As measured, SiO2 (amorphous) has an electron affinity of 0.9 eV (300 K, approximate). GGA-PBEsol predicts that the (100) facet of stishovite (silica) (film 6.3 angstroms in thickness) has an electron affinity of 4.18 eV.
GGA-PBEsol predicts that rhombohedral CuMn in R-3m (remark: not the ground state) has a magnetic moment per atom of 1.35 Bohr magnetons per atom.
GGA-PBE gives a (110)-cut slab of gallium phosphide (GaP) (about 10 Å thick, with nitrogen in place of the outermost phosphorus) a theoretical electronic band gap of 0.00 eV.
r2SCAN meta-GGA gives orthorhombic CuSrBaO3 in Pmmn (remark: doubtful) a largest atomic spin magnetic moment of 0.156 Bohr magnetons.
PBE+D3(BJ) predicts that the neutral point defect Va_S (site 1 of 3) in trigonal ordered ZrS1.5Te0.5 in P3m1 (24-site supercell, all Δμ = 0 relative to the elemental phases) has an energy of formation of 4.01 eV.
optB88-vdW predicts that Zn substituting for Fe (site 3 of 4) in Fe7Co4Ni3 in P4/mmm (14.3% Zn) has a density of states N(E) averaged over approximately EF ± 0.4 eV of 0.997 states/eV per atom, a spin polarisation in the vicinity of the Fermi level of -63.96 %, a total magnetic moment per cell of 24.27 Bohr magnetons and a largest atomic spin magnetic moment of 2.704 Bohr magnetons.
HSE06@PBE gives the (001) facet of tetragonal sodium tetrathiostannate (Na4SnS4) in P-421c (film 14.0 angstroms in thickness) a VBM depth below vacuum of 6.64 eV.
PET-OMAD-S (machine-learned potential) predicts that rhombohedral AlGaSe3 in R3c has a formation energy per atom of -0.60 eV per atom.
GGA-PBE gives L10 AuAg(101) (film 9.6 angstroms in thickness) a density of states N(E) averaged over approximately EF ± 0.2 eV of 0.312 states/eV per atom.
Experiment gives AlCu (η2, C2/m) a formation enthalpy of -39.9 kJ/mol. rVV10 gives AlCu in C2/m (remark: doubtful: it includes the strain energy of another functional's geometry) a formation energy per atom of -0.12 eV per atom.
When CdPd5As (P4/mmm) is measured, a = 3.976, c = 6.987 Å (powder XRD). r2SCAN meta-GGA predicts that tetragonal CdPd5As in P4/mmm has an a of 4.014 angstrom and a length of lattice vector c of 7.040 angstrom.
SevenNet-0 (machine-learned potential) gives trigonal ordered Al1.5In0.5CO in P3m1 a volume per atom of 12.8 Å^3/atom.
GGA-PBE predicts that tetragonal ordered Sn0.5Ge0.5O2(100) in P-421m (film 4.7 angstroms in thickness) has a specific surface energy of 0.63 J m-2.
PBE+D3(BJ) predicts that rhombohedral ordered Ge1.5Si1.5N4 in R-3m has a mean clamped-ion dielectric constant of 5.929.
GGA-PBEsol gives SnSi3 in P3m1 a volume per atom of 23.3 Å^3/atom.
HSE06 hybrid DFT predicts that monoclinic ordered Ta0.75Nb0.25P in C2 has a theoretical electronic band gap of 0.00 eV.
GGA-PBE predicts that the point defect Ga_Ge (4-fold site) in rhombohedral ordered Sn0.5Ge2.5N4 in R-3m (10% Ga doping) has a total magnetic moment per cell of 0.998 Bohr magnetons and a largest atomic spin magnetic moment of 0.086 Bohr magnetons.
GGA-PBEsol gives LiZn in P4/mmm a density of states N(E) averaged over approximately EF ± 0.4 eV of 0.308 states/eV per atom.
GGA-PBEsol gives monoclinic Cd4ZnMgO6 in Cm an energy of mixing ΔE_mix (reference states: Mg5ZnO6 and ZnCd5O6, both in space group P31m) of -5.720 meV per atom.
PBE+D3 predicts that rock-salt rubidium bromide(110) in Fm-3m (film 4.8 angstroms in thickness) (remark: doubtful: it includes the strain energy of another functional's geometry) has a specific surface energy of 0.35 J m-2.
GGA-PBE predicts that tetragonal PdCo2(110) in I4/mmm (film 7.5 angstroms in thickness) has a workfunction of 4.78 eV.
DFT-LDA gives Ge2SSe in Pmc21 a directionally averaged hole effective mass (harmonic mean) of 0.433 m_e.
BLYP gives rhombohedral SnTiCd2O6 in R3 a me* of 0.31 m_e.
PET-OMat-S (machine-learned potential) gives tetragonal TaW7 in P-4m2 a volume per atom of 16.7 Å^3/atom.
DFT-LDA gives monoclinic AlBNAs in Cm a density of states N(E) averaged over approximately EF ± 0.2 eV of 0.209 states/eV per atom and an average Fermi velocity of 9.006 10⁵ m/s.
GGA-PBE predicts that monoclinic W3Ti2(100) in C2/m (film 12.9 angstroms in thickness) has a density of states N(E) averaged over approximately EF ± 0.2 eV of 1.178 states/eV per atom.
GGA-PBE predicts that the point defect P_C (site 4 of 4) in rhombohedral ordered Si3.5Ge1.5C2 in R3m (25% P doping) has an a of 3.473 angstrom, a length of lattice vector c of 63.45 angstrom, an average bond length at the dopant site (4 nearest neighbors) of 2.284 angstrom and a relative variation of the volume per atom of 11.40 %.
GGA-PBEsol gives 2H-Si0.5Ge0.5(10-10) (H-terminated 13.6 Å slab) a centre-to-centre vertical distance between the film's highest and lowest atoms other than hydrogen of 11.21 angstrom and a shortest distance between non-H atoms of 2.390 angstrom.
GGA-PBEsol gives the point defect Cd_Al in trigonal AlGa2N2As in P3m1 (site fraction 1/4) an a of 3.391 angstrom, a length of lattice vector c of 8.777 angstrom, an average bond length at the dopant site (4 nearest neighbors) of 2.248 angstrom and a relative variation of the volume per atom of 3.140 %.
GGA-PBEsol gives monoclinic ordered W0.6Mo0.4(001) in C2/m (film 14.9 angstroms in thickness) a specific surface energy of 3.65 J m-2.
GGA-PBEsol gives the point defect Bi_Pt in trigonal PtTiSe2Te2 in P-3m1 (site fraction 1/4) (remark: doubtful: it includes the strain energy of another functional's geometry) a substitution energy E_sub of 2.22 eV.
r2SCAN meta-GGA predicts that Al4GeO8 in C2/m has a volume per atom of 9.9 Å^3/atom.